crystal & symmetry & system & theory & formation energy from the elements [eV/atom] & measured \\
\hline
Ba$_2$IrN$_2$ & I4/mmm & - & DFT-r2SCAN & -0.65 & - \\
V$_3$B$_4$ & Immm & - & DFT-r2SCAN & -0.88 & formation enthalpy = -486.6 kJ/mol (298 K) \\
Sc$_3$Sb$_2$S & P$\bar{3}$m1 & - & DFT-r2SCAN & -1.40 & - \\
LiScF$_4$ & Pbcn & - & DFT-r2SCAN & -3.90 & - \\
Ga4VO8 & C2/m & - & DFT-HSE06 & -2.11 & - \\
Mn$_4$Fe$_2$Ga$_3$ & C2/m & - & DFT-r2SCAN & -0.14 & - \\
FeIr$_4$ & I4/m & - & DFT-r2SCAN & -0.08 & - \\
TlI & Fm-3m & - & DFT-r2SCAN & -0.76 & TlI (Cmcm): formation enthalpy = -0.644 eV/atom (298 K) \\
Sc$_3$MgCd$_4$ & I4/mmm & - & DFT-r2SCAN & -0.31 & - \\
ordered Sn$_{0.5}$Ge$_{0.5}$Te & R$\bar{3}$m & - & r2SCAN+rVV10 & -0.14 & - \\
NiVO$_4$ & C2/c & - & r2SCAN+U & -1.70 & - \\
La3ScO6 & R-3 & - & DFT-r2SCAN & -3.73 & - \\
Ni4GeB & P-1 & no spin & DFT-r2SCAN & -0.24 & - \\
NiAs-type CrSe & - & - & DFT-r2SCAN & -0.69 & - \\
TbFeO$_3$ & Pnma & - & DFT-r2SCAN & -2.83 & formation enthalpy = -1384 kJ/mol (compiled experimental thermochemistry) \\
HfZr2Ni & Cmcm & - & DFT-r2SCAN & -0.23 & - \\
Y$_2$PbTe & I4$_1$/amd & - & r2SCAN+rVV10 & -1.23 & - \\
LiCu$_2$ & Immm & - & DFT-r2SCAN & 0.00 & - \\
Mo$_6$ZnSi & Pm$\bar{3}$ & - & DFT-r2SCAN & -0.17 & - \\
RbIrF6 & R-3m & - & DFT-r2SCAN & -2.15 & - \\
Zr$_3$TaC$_4$ & Pm$\bar{3}$m & - & DFT-r2SCAN & -0.93 & - \\
LiFeGeO$_4$ & Imma & - & r2SCAN+U & -1.95 & - \\
BaSi(PO$_4$)$_2$ & C2/m & - & DFT-r2SCAN & -2.83 & - \\
LaThCo$_4$ & R3m & - & DFT-r2SCAN & 0.02 & - \\